{"formula": "PbAs2O6", "sg": "P-31m, No. 162", "xc": "HSE06@PBE", "calculated Eg (direct) [eV]": 3.833}
{"formula": "CuAu-ordered Ga2PAs", "sg": "P-4m2", "case": "-3% biaxial strain in the (001) plane, other dimensions held", "xc": "GW (G0W0@LDA)", "calculated Eg (direct) [eV]": 1.855, "observed": "GaP0.5As0.5 (alloy, F-43m): smallest direct gap 2.04 eV (polycrystal, 1e+17 carriers per cm³, 300 K, electroreflectance)"}
{"formula": "ordered Sc0.8In0.2N", "sg": "I4/m, No. 87", "case": "-1% (001) biaxial strain", "xc": "optB88-vdW", "calculated Eg (direct) [eV]": 1.437}
{"formula": "WMoO6", "sg": "Pmm2", "xc": "GW (G0W0@PBE)", "calculated Eg (direct) [eV]": 1.331}
{"formula": "CsYCdSe3", "sg": "Cmcm, No. 63", "xc": "r²SCAN", "calculated Eg (direct) [eV]": 2.729, "observed": "optical gap 2.54 eV (for light along the 11.1 Å axis, at an unstated temperature, by optical absorption, on a single crystal)"}
{"formula": "ordered MoSe1.5S0.5", "case": "sheet", "xc": "revPBE", "calculated Eg (direct) [eV]": 1.488}
{"formula": "Sc2InGaO6", "sg": "R3, No. 146", "case": "+1.5% (0001) biaxial strain", "xc": "GW (G0W0@PBE)", "calculated Eg (direct) [eV]": 4.302}
{"formula": "RuFeTe2Se2", "sg": "P2/m, No. 10", "case": "+1% (100) biaxial strain", "xc": "HSE06", "remark": "doubtful", "calculated Eg (direct) [eV]": 0.998}
{"formula": "GeS", "case": "sheet, biaxially strained in plane by +2.4%", "xc": "WC", "calculated Eg (direct) [eV]": 1.547}
{"formula": "cubic Li3Bi", "sg": "Fm-3m, No. 225", "case": "+2.4% (001) biaxial strain, out-of-plane dimension fixed", "xc": "PBE0@PBE", "calculated Eg (direct) [eV]": 2.069}
{"formula": "gamma-Ge3N4", "sg": "Fd-3m", "xc": "PBE0", "calculated Eg (direct) [eV]": 3.936}
{"formula": "Sc5In2N7", "sg": "C2/m, No. 12", "case": "-0.8% (010) biaxial strain", "xc": "LDA", "calculated Eg (direct) [eV]": 0.777}